DFT results

- tetragonal lead titanate (No. 99): WC lowest optical phonon at the zone centre (negative if imaginary) 78.17 cm⁻¹
- alpha-silicon nitride (No. 159): PBEsol lowest optical phonon at the zone centre (negative if imaginary) 190.9 cm⁻¹, mean electronic relative permittivity 4.330; vs measured: Si3N4 (P63/m): electronic permittivity 4
- C2Si (P3m1), -3.6% biaxial strain in the (0001) plane, other dimensions held: Tersoff (force field) lowest optical phonon at the zone centre (negative if imaginary) 252.8 cm⁻¹
- cubic MgCdAl4O8 (No. 216): r²SCAN lowest optical phonon at the zone centre (negative if imaginary) 175.2 cm⁻¹
- trigonal Ga2NP (No. 156), uniaxial [0001] strain of +2.4%, laterally clamped: PBEsol lowest optical phonon at the zone centre (negative if imaginary) 93.73 cm⁻¹
- SrGaSn (P63/mmc): PBEsol lowest optical phonon at the zone centre (negative if imaginary) 38.74 cm⁻¹
- rhombohedral ordered PbSe0.5Te0.5 (No. 166), (0001) plane strained biaxially by -0.5%: PET-OMat-S (machine-learned potential) lowest optical phonon at the zone centre (negative if imaginary) 19.83 cm⁻¹
- rhombohedral Bi2RuTiO6 (No. 148): PET-OMat-S (machine-learned potential) lowest optical phonon at the zone centre (negative if imaginary) -61.47 cm⁻¹
- trigonal HfMo2N3 (No. 164): SevenNet-l3i5 (machine-learned potential) lowest optical phonon at the zone centre (negative if imaginary) 48.45 cm⁻¹
- half-Heusler TiPtGe, +2.4% axial strain in the [001] direction: LAK lowest optical phonon at the zone centre (negative if imaginary) 194.9 cm⁻¹
- hexagonal ordered W0.5Mo0.5S2 (No. 187), (0001) plane strained biaxially by -2.4%: PBE+D3(BJ) lowest optical phonon at the zone centre (negative if imaginary) 34.98 cm⁻¹, mean electronic relative permittivity 12.06, long-wavelength refractive index (mean over directions) 3.473
- tetragonal Ca2ZrNbO6 (No. 87): SevenNet-l3i5 (machine-learned potential) lowest optical phonon at the zone centre (negative if imaginary) -152.0 cm⁻¹
- BaS (P63/mmc), +2.4% uniaxial strain along [1-100]: PBEsol lowest optical phonon at the zone centre (negative if imaginary) 46.09 cm⁻¹
- In4PAs3 (Cm): GFN1-xTB (tight binding) lowest optical phonon at the zone centre (negative if imaginary) 16.69 cm⁻¹
- MgZnSe2 (R3m): MACE-MPA-0+D3(BJ) (machine-learned potential) lowest optical phonon at the zone centre (negative if imaginary) 47.88 cm⁻¹
- orthorhombic SnGe2SiO8 (No. 35): PET-MAD-S 1.6 (machine-learned potential) lowest optical phonon at the zone centre (negative if imaginary) 162.4 cm⁻¹
- tetragonal Sr2TiPbO6 (No. 123): MACE-MPA-0 (machine-learned potential) lowest optical phonon at the zone centre (negative if imaginary) -280.1 cm⁻¹
- YbMg2Sb2 (P-3m1), +1.5% biaxial strain in the (0001) plane, other dimensions held: PBEsol lowest optical phonon at the zone centre (negative if imaginary) 77.09 cm⁻¹
- orthorhombic ordered Si0.5Sn0.5 (No. 51), -3% axial strain in the [010] direction: GFN1-xTB (tight binding) lowest optical phonon at the zone centre (negative if imaginary) 10.17 cm⁻¹
- YNbCS (R3m): PET-OMat-S (machine-learned potential) lowest optical phonon at the zone centre (negative if imaginary) 153.9 cm⁻¹
- graphite (C) (P63/mmc), -0.5% biaxial strain in the (0001) plane: GFN1-xTB (tight binding) lowest optical phonon at the zone centre (negative if imaginary) 20.91 cm⁻¹
- trigonal ordered Ge0.25Si0.75 (No. 156): GFN1-xTB (tight binding) lowest optical phonon at the zone centre (negative if imaginary) 76.76 cm⁻¹
- tetragonal Sb4AlP2As3 (No. 119): PET-OMat-S (machine-learned potential) lowest optical phonon at the zone centre (negative if imaginary) -48.11 cm⁻¹
- monoclinic MgCuF3 (No. 10): PBE lowest optical phonon at the zone centre (negative if imaginary) 75.89 cm⁻¹
- orthorhombic Y2PF3 (No. 65): r²SCAN (remark: doubtful: two programs disagree under PBEsol) lowest optical phonon at the zone centre (negative if imaginary) -42.31 cm⁻¹
- hexagonal ordered Sn0.5Ge0.5 (No. 186): LDA lowest optical phonon at the zone centre (negative if imaginary) 35.17 cm⁻¹
- monoclinic InGaAl2N4 (No. 6), +1.5% axial strain in the [100] direction: PBEsol lowest optical phonon at the zone centre (negative if imaginary) 115.9 cm⁻¹, mean electronic relative permittivity 5.709, long-wavelength refractive index (mean over directions) 2.389
- monoclinic Hf2TiNbO8 (No. 3): CHGNet 0.3.0 (machine-learned potential) lowest optical phonon at the zone centre (negative if imaginary) 65.10 cm⁻¹
- monoclinic CuSbCl4 (No. 10): LDA lowest optical phonon at the zone centre (negative if imaginary) 54.51 cm⁻¹
- rhombohedral MoSeTe (No. 160), (0001) plane strained biaxially by +2.4%: PBE+D3(BJ) lowest optical phonon at the zone centre (negative if imaginary) 137.4 cm⁻¹
- β-gallium nitride, (001) plane strained biaxially by +2.4%: PBEsol lowest optical phonon at the zone centre (negative if imaginary) 507.6 cm⁻¹, mean electronic relative permittivity 6.114; vs measured: unstrained GaN (zinc blende, F-43m): electronic permittivity 5.35 (single crystal, 300 K)
- hexagonal boron nitride (BN) (No. 187), sheared by +1.5% between the [1-100] and [0001] axes: vdW-DF-cx (remark: doubtful: differences from other cells or methods may come from unequal k-meshes, smearings or other settings) lowest optical phonon at the zone centre (negative if imaginary) 57.23 cm⁻¹